Within r2SCAN, HfNb3O8 [Immm, No. 71] is found to have a volume per atom of 12.0 Å3/atom.

GeSi2 [Cm] was studied in GFN1-xTB (tight binding), where its volume per atom equals 22.8 Å3/atom.

Within PBE, gaspéite (nickel(II) carbonate) is found to have a volume per atom of 9.2 Å3/atom. When it is measured, the volume is 8.98 Å³/atom (diffraction).

Within MACE-MPA-0 (machine-learned potential), AuCd3 [Pm-3m, No. 221] is found to have a volume per atom of 20.4 Å3/atom. In experiments on AuCd3 (P63cm), the volume is 20.38 Å³/atom (diffraction).

Within PET-MAD-S 1.6 (machine-learned potential), TiNbAlC [P-6m2, No. 187] (uniaxially strained by +3% along [0001]) is found to have a volume per atom of 14.3 Å3/atom.

tetragonal SZO was studied in rigid-ion Morse (force field), where its volume per atom equals 14.1 Å3/atom. In the lab, SrZrO3 (Pnma) shows a volume of 13.79 Å³/atom (diffraction).

Within PET-MAD-S 1.6 (machine-learned potential), dolomite-type SrB2SnO6 [R-3] (+1% biaxial strain in the (0001) plane) is found to have a volume per atom of 12.0 Å3/atom. Experiment gives unstrained SrB2SnO6 (R-3) a volume of 11.82 Å³/atom (diffraction).

Within PBE, ordered Hg0.25Zn0.75Se [P3m1, No. 156] is found to have a volume per atom of 25.0 Å3/atom.

Within r2SCAN, Ca2TiSnO6 [P4/mmm, No. 123] is found to have a volume per atom of 12.3 Å3/atom.

Within PBEsol, BaSr2O3 [P-3m1, No. 164] is found to have a volume per atom of 18.1 Å3/atom.

Within PBE, ordered Cd0.5Zn0.5Te [P3m1, No. 156] is found to have a volume per atom of 32.5 Å3/atom.

LiMn6In3Sb3 [P-6m2, No. 187] was studied in PBEsol, where its volume per atom equals 16.8 Å3/atom.

PbZn4Se5 [I4/mmm, No. 139] (at a pressure of 3 GPa) was studied in vdW-DF2, where its volume per atom equals 23.1 Å3/atom.

Within PET-MAD-S 1.6 (machine-learned potential), TiVC2 [Pmmm, No. 47] is found to have a volume per atom of 10.2 Å3/atom.

Within MEAM (force field), fluorite-type PtAl2 [Fm-3m] (+2% biaxial strain in the (001) plane) is found to have a volume per atom of 17.6 Å3/atom. As measured, unstrained PtAl2 (Fm-3m) has a volume of 17.20 Å³/atom (diffraction).

Within LDA, Ti3Co3GeSi2 [P-62m, No. 189] is found to have a volume per atom of 12.5 Å3/atom.